r2SCAN-L predicts that ScSbSe (I4/mmm, #139) has a DOS near EF (about ±0.2 eV) of 0.063 states/eV per atom.
Experiment gives InTe (tetragonal TlSe-type, I4/mcm) a band gap of 0.4 eV (77 K, scanning tunnelling spectroscopy). MN12-SX gives InTe (R-3m, #166) a calculated energy gap of 0.48 eV.
r2SCAN gives Cs3PS3 (R3m, #160) (-0.75% uniaxial strain along [1-100]) a calculated energy gap of 2.75 eV.
PBEsol+D3(BJ) predicts that Na2TlBiI3Br3 (P1, #1) (remark: doubtful: it includes the strain energy of another functional's geometry) has an enthalpy of formation of -1.18 eV/atom.
HSE06 gives BaCa2Mg (Fm-3m, #225) (remark: without LO-TO splitting) a highest phonon wavenumber at q = 0 (without LO–TO splitting) of 144 cm⁻¹.
HSE06+D3(BJ) predicts that AgGeSeS2 (C2/m, #12) (+3% biaxial strain in the (001) plane) has a DOS near EF (about ±0.2 eV) of 0.412 states/eV per atom, an E_strain of 7.166 meV atom⁻¹ and an average in-plane stress (tensile positive) of 1.697 GPa.
HSEsol predicts that La3Ga2 (I4/mmm, #139) (+3% biaxial strain in the (001) plane) has a calculated energy gap of 0.00 eV.
LAK predicts that SrBeSbH (P3m1, #156) has an enthalpy of formation of -0.64 eV/atom.
OFR2 predicts that SrMgCd2Zn2 (P-3m1) has an average volume per atom of 22.5 A^3/atom.
PBEsol+DMFT gives CdZrNi2 (P4/mmm) a maximum PM-phase persistent d-shell moment of 0.068 Bohr magnetons, an instantaneous d-shell moment (maximum over sites) of 0.997 Bohr magnetons and a mass enhancement m*/m of 1.218.
r2SCAN+rVV10 gives ordered Mg0.5Cd0.25Zn0.25O (Pmmm, #47) a transverse acoustic velocity vT in polycrystalline form of 3.899 km/s and a Debye temperature from elastic constants of 592.0 K.
SG4 gives quartz-type GeO2 (-1.5% biaxial strain in the (0001) plane) an E_strain of 1.753 meV atom⁻¹ and an average in-plane stress (tensile positive) of -1.013 GPa.
r2SCAN gives NaCa2BiO (P4/mmm) an average lattice thermal conductivity at room temperature of 3.964 W/m·K, a lattice thermal conductivity perpendicular to the c axis at room temperature of 4.146 W/m·K, a c-axis lattice thermal conductivity at room temperature of 3.601 W/m·K and an isotropic average of the lattice thermal conductivity tensor at room temperature in the absence of isotopic disorder of 3.990 W/m·K.
Stillinger-Weber (force field) predicts that ordered HgSe0.75Te0.25 (Pmm2, #25) has an average volume per atom of 29.5 A^3/atom.
SOGGA11 predicts that Ti3W2Ru (P4/mmm, #123) has a DOS near EF (about ±0.2 eV) of 1.177 states/eV per atom.
r2SCAN predicts that PbTe (P63/mmc) (-2.4% biaxial strain in the (11-20) plane) has a relative change in the (11-20) interplanar spacing of 2.733 %.
WC predicts that ordered PtI0.75Br1.25 (P1, #1) (remark: doubtful: it includes the strain energy of another functional's geometry) has an enthalpy of formation of -0.31 eV/atom.
ωB97X predicts that Cd2SeTe (R3m) has a calculated min. direct gap of 4.962 eV.
PBEsol gives ordered Hg0.75Zn0.25Se0.25Te0.75 (Pmm2, #25) (+2.4% biaxial strain in the (001) plane, other dimensions held) a calculated energy gap of 0.00 eV.
HSE06 gives BaPt3 (R-3m) (-4.5% uniaxial strain along [11-20]) a DOS near EF (about ±0.2 eV) of 0.347 states/eV per atom, an average Fermi velocity of 7.439 10⁵ m/s, an E_strain of 43.98 meV atom⁻¹ and a uniaxial stress (tension positive) of -12.47 GPa.
HSEsol+SOC gives Ru7Ir (P-6m2, #187) a DOS near EF (about ±0.2 eV) of 0.601 states/eV per atom.
optPBE-vdW gives CaAg2SiS3Se (P1) a calculated min. direct gap of 1.320 eV.
r2SCAN gives Ag2AsGaO4 (P-3m1, #164) (remark: without LO-TO splitting) a highest phonon wavenumber at q = 0 (without LO–TO splitting) of 664 cm⁻¹.
r2SCAN predicts that LuZr2NbO8 (I-4, #82) has a calculated energy gap of 3.74 eV.
PBEsol predicts that CdSc2Se4 (P-42m, #111) (on the lattice of CdGa2Se4) (remark: without LO-TO splitting) has a highest phonon wavenumber at q = 0 (without LO–TO splitting) of 322 cm⁻¹.
HSEsol gives Hf2CoN (Cmcm, #63) (-0.8% uniaxial strain along [010]) an average volume per atom of 13.4 A^3/atom.
HSE06+D3(BJ) gives ordered W0.5Mo0.5Se1.5Te0.5 (P3m1, #156) a calculated min. direct gap of 1.851 eV.
rVV10 gives H (I4/mmm) (at 2 GPa) (remark: doubtful: two programs disagree under rVV10) an average volume per atom of 7.4 A^3/atom.
PBEsol gives CsZnInF6 (P312, #149) an enthalpy of formation of -2.55 eV/atom.
HSE12s predicts that AgZr2Al (P4/mmm) has a calculated energy gap of 0.00 eV.
PBEsol gives YNiGe2 (R-3m) an electrical resistivity at 300 K of 17.3 μΩ cm.
r2SCAN predicts that Ge5C (P21) (+1.5% uniaxial strain along [010]) (remark: doubtful) has an E_strain of 0.442 meV atom⁻¹.